Simulation summary

## WTiS₂Te₂ (No. 187)
rVV10 results
near-Fermi-level density of states (DOS, window half-width ≈ 0.2 eV): 0.685 states/eV per atom

## Ba₂SnPbO₆ (No. 123)
BLYP results
average volume per atom: 17 Å3/atom

## Ge₇Si₃ (No. 160), +3% equibiaxial strain in (0001)
GFN1-xTB (tight binding) results
average volume per atom: 25 Å3/atom

## Al2NP (R3m), -1% uniaxial strain along [1-100]
MACE-MPA-0 (machine-learned potential) results
strain energy per atom: 0.563 meV per atom
applied uniaxial stress (σ > 0 for tension): -1.179 GPa

## B₂NAs (No. 44)
HSE06 hybrid DFT results
theoretical bandgap energy: 0.0 eV

## HfPtS₄ (No. 10), -1.2% equibiaxial strain in (100)
r²SCAN+rVV10 results
orientationally averaged effective hole mass (harmonic average): 0.647 m0
strain energy per atom: 3.175 meV per atom
average in-plane stress (tensile positive): -1.989 GPa

## HfZr₂TiO₈ (No. 8), +0.75% equibiaxial strain in (010)
r2SCAN meta-GGA results
theoretical bandgap energy: 3.3 eV

## WMo₃S₄Se₄ (No. 6), +2% equibiaxial strain in (001)
SCAN results
electron effective mass m*: 0.61 m0

## CuGaS₂ (No. 123)
r²SCAN+rVV10 results
average volume per atom: 16 Å3/atom
observed: CuGaS2 (I-42d): volume = 18.75 Å³/atom (diffraction)

## tetragonal BiOI (No. 129)
HSE06@PBE results
theoretical direct band gap: 2.537 eV
observed: smallest direct gap = 1.94 eV (298 K, optical absorption)

## SnGe₂N₄ (No. 74)
HSE06@PBE results
theoretical bandgap energy: 1.5 eV

## BiSeI (No. 62)
r2SCAN meta-GGA results
remark: doubtful
orientationally averaged effective hole mass (harmonic average): 0.589 m0